First-principles data

Within GW (G₀W₀@PBE), BaTiO3 [Amm2] (+3% uniaxial strain along [100]) is found to have a computed band-gap energy of 3.70 eV. In experiments on BaTiO3 (P4mm), the band gap is 3.2 eV (undoped).
Ti2WCN2 [P3m1] was studied in PET-OMAD-S (machine-learned potential) (remark: without LO-TO splitting), where its highest phonon wavenumber at q = 0 (without LO–TO splitting) equals 683 cm^-1.
1T-NbSe2 ((0001)-plane biaxial strain: -0.5%) was studied in r2SCAN+rVV10, where its V/N equals 21.9 Å3/atom. In experiments on unstrained NbSe2 (P-6m2), the volume is 21.56 Å³/atom (diffraction).
TiRuNi2Si8 [P2/m] (at 2 GPa) was studied in DFT-r2SCAN, where its V/N equals 14.1 Å3/atom.
An atomically thin sheet of GeSb2SeTe3 (in-plane εxx = εyy = +2.4%) was studied in DFT-r2SCAN (remark: doubtful), where its CBM depth below vacuum equals 5.12 eV.
Within MACE-MPA-0+D3(BJ) (machine-learned potential), orthorhombic HgO is found to have a V/N of 16.9 Å3/atom. Experimentally, it has a volume of 16.07 Å³/atom (diffraction).
face-centered cubic Au was studied in PW91, where its DOS within ~0.2 eV of EF equals 0.293 states/eV per atom and its average vF equals 13.27 10⁵ m/s.
L10 NiZn [P4/mmm] (-2.4% biaxial strain in the (001) plane) was studied in DFT-PBE, where its V/N equals 11.9 Å3/atom. Measurements on unstrained NiZn (P4/mmm) find a volume of 12.19 Å³/atom (diffraction).
Within DFT-PBEsol, beta-AgI (remark: without LO-TO splitting) is found to have a highest phonon wavenumber at q = 0 (without LO–TO splitting) of 124 cm^-1. Measurements on AgI (P63mc) find a highest zone-centre phonon of 112 cm⁻¹ (nanostructure, Raman scattering).
GaAlSb2 [R3m] was studied in vdW-DF-C09, where its GH equals 29.33 GPa, its Hill-averaged Young's modulus equals 74.23 GPa, its second-order elastic constant C11 equals 97.05 GPa, its second-order elastic constant C12 equals 33.19 GPa and its second-order elastic constant C13 equals 27.71 GPa.
Td-IrTaTe4 ((001)-plane biaxial strain: -2%) was studied in r2SCAN+D3(BJ), where its V/N equals 26.0 Å3/atom.
NiO6Sc2Sn [No. 187] was studied in MACE-MPA-0 (machine-learned potential), where its V/N equals 12.4 Å3/atom.
Within DFT-HSE06, H3MnNa [No. 221] ((111)-plane biaxial strain: +1.5%) (remark: not the ground state) is found to have a maximum local spin moment of 4.212 Bohr magnetons.
SnGeO2 [P4/nmm] (+4.5% biaxial strain in the (001) plane, other dimensions held) was studied in DFT (LDA), where its lowest Γ-point phonon frequency excluding acoustic modes (imaginary reported as negative) equals -149.5 cm^-1.
Within MACE-MPA-0 (machine-learned potential), Br5IPbSnTl2 [No. 47] is found to have a heat of formation of -0.89 eV atom⁻¹.
Within DFT-PBEsol, CdNi2O4 [No. 141] is found to have a DOS within ~0.4 eV of EF of 0.524 states/eV per atom, a spin polarisation of the electronic states near the Fermi level of 71.30 %, a maximum local spin moment of 0.722 Bohr magnetons and a total energy with respect to the Fd-3m structure of -0.24 meV per atom.
Within DFT-PBEsol, SiZn2 [No. 141] (at the lattice parameters of Zn2Ge) is found to have a computed band-gap energy of 0.00 eV.
Within rSCAN, a sheet of ZrSn3S8 (-2.4% biaxial strain in its plane) is found to have an effective mass of electrons of 0.34 mₑ.
A sheet of WMo2S6 (+0.8% biaxial strain in its plane) was studied in DFT-PBEsol, where its average distance from each atom to its closest neighbor equals 2.397 Å, its out-of-plane distance between the outermost atoms equals 3.109 Å, its minimum first-shell coordination distance d_min of Mo equals 2.395 Å and its maximum distance from Mo to its first-shell neighbors equals 2.406 Å.
Within DFT-PBE, AsBiGaIn [No. 25] ((100)-plane biaxial strain: -2.4%) is found to have a cell length a of 4.496 Å, a unit-cell parameter b of 4.366 Å, a lattice parameter c of 6.230 Å, a density of 6.360 g/cm^3, an average distance from each atom to its closest neighbor of 2.639 Å and a minimum first-shell coordination distance d_min of As of 2.583 Å.
Nb2O5 [No. 59] was studied in DFT-PBEsol, where its cell length a equals 3.819 Å, its unit-cell parameter b equals 12.89 Å, its lattice parameter c equals 3.952 Å, its density equals 4.536 g/cm^3, its average distance from each atom to its closest neighbor equals 1.860 Å and its minimum first-shell coordination distance d_min of Nb equals 1.786 Å. Experiment gives Nb2O5 (phase not stated) a density of 4.55 g/cm³.
Br2CdP2Y2 [No. 160] was studied in AM05 (remark: doubtful: it includes the strain energy of another functional's geometry), where its heat of formation equals -1.10 eV atom⁻¹.
rutile MgF2 [P42/mnm] (at 5 GPa) was studied in DFT-r2SCAN, where its melting temperature Tm equals 1773 K. In experiments on MgF2 (P42/mnm) at ambient pressure, the melting point is 1539 K.
Within DFT-PBEsol, Si4Ti2VZr [No. 47] is found to have a computed band-gap energy of 0.00 eV.
MoTe2 [P21/m] (-2.4% biaxial strain in the (001) plane) was studied in PBE+D3(BJ), where its maximum distance from Te to its first-shell neighbors equals 2.783 Å and its strain component in the direction normal to (001) equals 3.966 %.
MoRuN2 [Cmc21] was studied in DFT-PBEsol, where its DOS within ~0.4 eV of EF equals 0.600 states/eV per atom.
Within DFT-PBEsol, hexagonal diamond Si (uniaxial [1-100] strain of +2.4%, laterally clamped) (remark: without LO-TO splitting) is found to have a highest phonon wavenumber at q = 0 (without LO–TO splitting) of 494 cm^-1. As measured, unstrained Si (4-layer polytype, P63/mmc) has a highest zone-centre phonon of 516 cm⁻¹ (powder, Raman at room temperature).
Within DFT-PBEsol, CoNiSn2 [No. 164] is found to have a V/N of 16.6 Å3/atom.
CaLi2O7Ta2 [No. 139] was studied in LAK, where its effective mass of electrons equals 0.47 mₑ.
Within PBE+D3(BJ), CsO [No. 216] (at p = 1 GPa) (remark: doubtful: it includes the strain energy of another functional's geometry) is found to have a H − H(Immm) of 718.4 meV per atom.
cubic Ba2BiO6Ta (+1% [111] uniaxial strain) was studied in DFT-r2SCAN, where its V/N equals 16.0 Å3/atom.
Within DFT-PBE, NbMnCo3Cu3 [P-4m2] (remark: doubtful) is found to have a DOS within ~0.2 eV of EF of 0.467 states/eV per atom and a spin polarisation of the electronic states near the Fermi level of -35.30 %.